First-principles data

Q: What does r2SCAN+rVV10 give for Sn2NiLa (Cmcm)?
A: The formation enthalpy is -0.73 eV atom⁻¹.

Q: What does DFT-r2SCAN give for Pt32N (Pm-3m) (without spin polarization)?
A: The formation enthalpy is 0.11 eV atom⁻¹.

Task: estimate the r2SCAN+rVV10 result for LiNH3I (Cmc21).
Answer: formation enthalpy -0.76 eV atom⁻¹

Measurements on Bi2Se3 (R-3m) find a formation enthalpy of -139 kJ/mol (at 298 K, by electromotive force measurements).
Q: What does r2SCAN+D4 give for orthorhombic Bi2Se3 (Pnma)?
A: The formation enthalpy is -0.43 eV atom⁻¹.

Task: estimate the DFT-r2SCAN result for La6UO12 (R-3).
Answer: formation enthalpy -3.73 eV atom⁻¹

Q: What does DFT-r2SCAN give for ZnSr2P2 (Ibam)?
A: The formation enthalpy is -1.12 eV atom⁻¹.

Task: estimate the DFT-r2SCAN result for Y5Gd3O12 (R-3).
Answer: formation enthalpy -3.81 eV atom⁻¹

Q: What does DFT-r2SCAN give for Zn2Ni3Ce (P6/mmm)?
A: The formation enthalpy is -0.32 eV atom⁻¹.